Crystal	Symmetry	Case	expt.	Method	Result
hexagonal NbMnGe	P$\bar{6}$2m, hexagonal	-	-	r²SCAN	volumetric mass density 7.93 g/cm^3; decomposition energy ΔE$_d$ (compound minus competing phases) -58 meV/atom; cohesive energy per atom 4.95 eV atom⁻¹; Fermi-level density of states 0.57 per eV per atom
Na3ScBr6	P21/c	-	Na3ScBr6 (P-31c): volume 29.78 Å³/atom (diffraction)	r2SCAN+rVV10	V/N 27.1 Å3/atom
MnCoRuP	P4/nmm	-	-	r²SCAN	calculated band gap 0.00 eV
B32 LiIn	-	-	-	GGA-PBE	calculated band gap 0.00 eV
Cs2LiBiF6	Fm-3m	-	-	r2SCAN+rVV10	shear modulus of elasticity 17 GPa; tensile modulus 46 GPa
rhombohedral AlVMo$_2$O$_6$	R32, rhombohedral	-	-	r²SCAN	maximum atomic magnetic moment μ$_{max}$ 1.55 Bohr magnetons; saturation magnetic polarisation J$_s$ 0.00 T
LaMnO3	Imma	-	LaMnO3 (phase not stated): density 6600 kg/m³, or 6.6 g/cm³ (298 K, theoretical density from lattice constants)	r2SCAN+U	volumetric mass density 6.65 g/cm^3; Fermi-level density of states 0.10 per eV per atom
orthorhombic ReMnB	Pnma, orthorhombic	-	-	GGA-PBE	volumetric mass density 13.55 g/cm^3; decomposition energy ΔE$_d$ (compound minus competing phases) 47 meV/atom; cohesive energy per atom 6.28 eV atom⁻¹; Fermi-level density of states 0.59 per eV per atom
rhombohedral Cs$_2$PbAc$_2$S$_5$	R3m, rhombohedral	-	-	r2SCAN+rVV10	calculated band gap 1.84 eV
monoclinic BiCrO$_3$	C2, monoclinic	-	BiCrO3 (C2/c): volume 11.77 Å³/atom (50 K, diffraction)	r2SCAN+U	V/N 14.8 Å3/atom
cubic HfAuAl	F$\bar{4}$3m, cubic	-	-	r2SCAN with spin-orbit coupling	r²SCAN spin-splitting energy ΔE at the VBM 92 meV; r2SCAN spin splitting at the conduction band minimum 8 meV; r2SCAN Rashba coefficient α$_R$ at the CBM 0.31 eV Å; proportion of conduction band edge spin polarization along one axis, r2SCAN meta-GGA 50 %; overall single-axis fraction of the CBM spin texture (r2SCAN) 33 %
CsCdI3	Fmmm	-	-	HSE	formation energy per atom -1.10 eV atom⁻¹
IrO(OH)	Pmn21	-	-	r2SCAN+U	volumetric mass density 11.07 g/cm^3; decomposition energy ΔE$_d$ (compound minus competing phases) 114 meV/atom
tetragonal Zr$_5$Si$_3$	I4/mcm, tetragonal	-	-	r²SCAN	total magnetic moment per atom 0.00 Bohr magnetons per atom
hexagonal HfZrS$_2$	P$\bar{6}$m2, hexagonal	spin-paired calculation	-	r²SCAN	formation energy per atom -1.77 eV atom⁻¹
rhombohedral MnFeO$_3$	R3, rhombohedral	-	MnFeO3 (bixbyite, Ia-3): density 4.945 g/cm³	r²SCAN	volumetric mass density 5.32 g/cm^3; decomposition energy ΔE$_d$ (compound minus competing phases) 21 meV/atom; cohesive energy per atom 5.14 eV atom⁻¹
HfTi2Ni9	Cmcm	-	-	r²SCAN	volumetric mass density 9.42 g/cm^3; decomposition energy ΔE$_d$ (compound minus competing phases) 6 meV/atom; cohesive energy per atom 5.27 eV atom⁻¹; Fermi-level density of states 0.16 per eV per atom
Ba2ErNbO6	Fm-3m	-	-	r²SCAN	V/N 14.9 Å3/atom
monoclinic Li$_4$Ca$_3$V$_2$N$_6$	C2/m, monoclinic	gap: HSE06, wavelength: 589, thickness: 500	-	an independent-particle absorption spectrum (r2SCAN+rVV10, shifted to HSE06's gap)	calculated absorption onset offset E$_{onset}$ − E$_g$ 0.20 eV; spread in the absorption edge across light polarizations 0.17 eV; linear absorption coefficient at a wavelength of 589 nm 7.50 per μm; photovoltaic efficiency limit for an absorber thickness of 500 nm 27.0 %
orthorhombic La$_3$Zn$_{11}$	Immm, orthorhombic	-	-	GGA-PBE	volumetric mass density 6.81 g/cm^3; decomposition energy ΔE$_d$ (compound minus competing phases) 6 meV/atom; cohesive energy per atom 2.11 eV atom⁻¹; Fermi-level density of states 0.57 per eV per atom
triclinic U$_3$O$_7$(OH)$_4$	P1, triclinic	-	-	r2SCAN+rVV10	V/N 12.6 Å3/atom
Nb2Ir2BeGa2	P-4m2	-	-	r²SCAN	V/N 15.7 Å3/atom
orthorhombic Y$_2$Co$_2$IrB$_6$	Cmmm, orthorhombic	-	-	r²SCAN	total magnetic moment per atom 0.00 Bohr magnetons per atom
hexagonal SrCaCu	P6$_3$mc, hexagonal	-	-	GGA-PBE	volumetric mass density 2.99 g/cm^3; decomposition energy ΔE$_d$ (compound minus competing phases) 175 meV/atom; cohesive energy per atom 2.28 eV atom⁻¹; Fermi-level density of states 1.00 per eV per atom